Crystal & Symmetry & System & expt. & Method & Computed band gap [eV] \\
\hline
anatase (TiO$_{2}$) & - & - & band gap 3.2 eV (anatase, bulk value) & r2SCANh & 3.40 \\
ZnWO4 & P2/c & - & - & DFT-PBE & 2.88 \\
tetragonal BaMn$_{2}$As$_{2}$ & I4/mmm, tetragonal & r2SCAN-optimized structure & band gap 0.86 eV (single crystal, infrared transmission) & CAM-B3LYP & 3.56 \\
rhombohedral perovskite CsGeI$_{3}$ & - & at the r2SCAN+rVV10 geometry & band gap 1.6 eV & CAM-B3LYP & 3.42 \\
BaAl4Se7 & Pc & - & - & PBE0 & 4.18 \\
tetragonal InAlP$_{2}$ & I-42d, tetragonal & - & Al0.5In0.5P (alloy, F-43m): smallest direct gap 2.61 eV (film, 6e+17 carriers per cm³, p-type cladding layer in laser structure, photoreflectance) & revPBE & 1.65 \\
triclinic CsCuS$_{6}$ & P-1, triclinic & at the r2SCAN+rVV10 geometry & band gap 2.2 eV & DFT-HSE06 & 1.86 \\
CdI2-type CoI$_{2}$ & - & - & - & HSE06, corrected for spin-orbit coupling & 2.68 \\
cubic Tl$_{2}$Cd$_{2}$(SO$_{4}$)$_{3}$ & P2$_{1}$3, cubic & - & - & HSEsol & 5.99 \\
trirutile NiTa$_{2}$O$_{6}$ & - & using the r2SCAN+U-optimized structure & - & PBE0 & 5.19 \\
tetragonal HgIn$_{2}$Se$_{4}$ & I-4, tetragonal & at the r2SCAN+rVV10 geometry & band gap 1.45 eV & r2SCAN+rVV10's gap plus its shift to 300 K, by r2SCAN's harmonic phonons, and in part a learned potential's expansion of a structure that it relaxed and DFT didn't & 0.85 \\
orthorhombic ScSI & Pmmn, orthorhombic & at the r2SCAN+rVV10 geometry & - & G0W0@HSE06 & 3.53 \\